First-principles data

| Formula | Symmetry | experiment | Functional | Remark | Polycrystalline longitudinal elastic wave velocity vl [km/s] | Transverse wave speed cT in a polycrystalline solid [km/s] | Elastic Debye temperature θD [K] |
|---|---|---|---|---|---|---|---|
| cubic perovskite strontium titanium oxide | - | longitudinal speed of sound 8.03 km/s (perovskite, isotropic aggregate), transverse speed of sound 4.77 km/s (perovskite, isotropic aggregate value), Debye temperature 490 K | GGA-PBE | - | 7.970 | 4.677 | 669.5 |
| β-HgS | F-43m | HgS (cinnabar, P3121): longitudinal speed of sound 2.4 km/s, transverse speed of sound 1.27 km/s; HgS (phase not stated): Debye temperature 152 K (calorimetric, extrapolated to 0 K) | PET-MAD-S 1.6 (machine-learned potential) | - | 3.061 | 1.255 | 142.5 |
| diamond cubic silicon | - | longitudinal speed of sound 9.04 km/s, transverse speed of sound 5.34 km/s, Debye temperature 645 K (diamond, 300 K) | WC | - | 8.666 | 5.139 | 621.4 |
| BaSrF2Cl2 | Imma | - | DFT-LDA | - | 4.459 | 2.316 | 283.0 |
| ordered Ge₁.₅Sn₀.₅SiN₄ | Pm | - | PET-OMat-S (machine-learned potential) | - | 7.401 | 3.875 | 554.1 |
| SnSi₅GeC₅ | Pm | - | PET-MAD-S 1.6 (machine-learned potential) | - | 8.840 | 5.399 | 761.7 |
| cubic mercuric telluride | F4̄3m | longitudinal speed of sound 2.76 km/s (298 K), Debye temperature 141.5 K | MACE-MPA-0 (machine-learned potential) | - | 2.796 | 1.406 | 140.8 |
| In3Al3Sb2PAs3 | P31m | - | SevenNet-0 (machine-learned potential) | - | 4.154 | 2.059 | 226.5 |
| Al₃Ga₂InP₆ | Cm | - | PET-OMat-S (machine-learned potential) | - | 6.353 | 3.638 | 431.5 |
| zincblende cadmium telluride | - | longitudinal speed of sound 3.4 km/s (zincblende, 300 K), transverse speed of sound 1.7 km/s (zincblende, 300 K), Debye temperature 163 K (zinc blende, from elastic constants) | bond-order (force field) | - | 3.150 | 1.642 | 168.7 |
| ordered MgSn₀.₅Si₀.₂₅Ge₀.₂₅N₂ | P1 | - | GGA-PBEsol | - | 7.298 | 4.023 | 574.6 |
| fcc nickel | - | longitudinal speed of sound 5.6 km/s (approximate), transverse speed of sound 3000 m/s (298 K), Debye temperature 441 K (calorimetric, limit at 0 K) | MEAM (force field) | - | 5.913 | 3.229 | 483.4 |
| zincblende gallium(III) arsenide | F4̄3m | longitudinal speed of sound 5.12 km/s, transverse speed of sound 3.35 km/s (single crystal, 300 K, piezoelectrically active shear mode), Debye temperature 347 K (calorimetric, heat capacity from 1 to 30 K) | GGA-PBEsol | - | 4.895 | 2.849 | 332.5 |
| zincblende indium(III) phosphide | F4̄3m | longitudinal speed of sound 5.13 km/s, transverse speed of sound 3.1 km/s, Debye temperature 425 K | PET-OMat-S (machine-learned potential) | - | 4.660 | 2.593 | 288.5 |
| fcc copper | - | longitudinal speed of sound 4759 m/s (fcc, bulk waves), transverse speed of sound 2325 m/s (fcc), Debye temperature 315 K (3-layer polytype, calorimetric, Debye curve fitted where Cm = half of 3R) | MACE-MPA-0 (machine-learned potential) | - | 4.681 | 2.286 | 333.5 |
| ordered MgTe₀.₂₅Se₀.₇₅ | P4̄3m | - | GGA-PBE | - | 4.318 | 2.131 | 232.8 |
| MgAgAs-type SnAuSc | - | - | GGA-PBEsol | - | 4.309 | 2.346 | 277.8 |
| B₄PN₃ | P4̄3m | - | SevenNet-l3i5 (machine-learned potential) | - | 13.57 | 7.564 | 1308 |
| Ga₅AlNP₂As₃ | Cm | - | PET-MAD-S 1.6 (machine-learned potential) | - | 5.568 | 3.241 | 397.1 |
| zincblende aluminum antimonide | - | longitudinal speed of sound 4.85 km/s (298 K), transverse speed of sound 2.84 km/s, Debye temperature 292 K | PET-OMat-S (machine-learned potential) | - | 4.611 | 2.628 | 279.1 |
| diamond-cubic germanium | Fd3̄m | longitudinal speed of sound 5.41 km/s, transverse speed of sound 3.18 km/s (298 K, quasi-isotropic), Debye temperature 374 K (pure) | PET-OMAD-S (machine-learned potential) | - | 4.698 | 2.729 | 317.9 |
| Ga₄InAlP₃As₃ | P1 | - | r²SCAN | - | 5.523 | 3.207 | 376.0 |
| In3AlGaAs5 | Cm | - | PET-OMAD-S+D3(BJ) (machine-learned potential) | - | 4.312 | 2.271 | 258.1 |
| Cd₂CaC₃N₆ | C2/m | - | GGA-PBEsol | - | 5.466 | 2.357 | 333.4 |
| ordered In₀.₂₅Al₀.₇₅As₀.₇₅Sb₀.₂₅ | Cm | - | GGA-PBEsol | - | 4.901 | 2.728 | 307.1 |
| In₂Ga₃BAl₂P₈ | Pm | - | PET-MAD-S 1.6 (machine-learned potential) | - | 6.164 | 3.551 | 430.0 |
| Zn3CdSe4 | P-43m | - | GGA-PBEsol | - | 4.177 | 1.907 | 222.9 |
| monteponite (cadmium(II) oxide) | - | Debye temperature 450 K | PET-MAD-S 1.6 (machine-learned potential) | - | 5.190 | 2.585 | 367.2 |
| SnGe₂N₄ | P2₁/m | - | GGA-PBEsol | - | 6.491 | 3.140 | 438.7 |
| BiBa₂SbO₄Cl₂ | Amm2 | - | GGA-PBEsol | - | 3.568 | 1.948 | 235.1 |
| zincblende indium(III) arsenide | F4̄3m | longitudinal speed of sound 4.2 km/s, transverse speed of sound 2.35 km/s, Debye temperature 251 K (cubic) | optB88-vdW | doubtful: the k-mesh, or the interpolation on it, may be too coarse | 3.721 | 1.869 | 200.9 |
| Ga₃ScO₆ | R3 | - | GGA-PBEsol | - | 7.462 | 3.854 | 592.3 |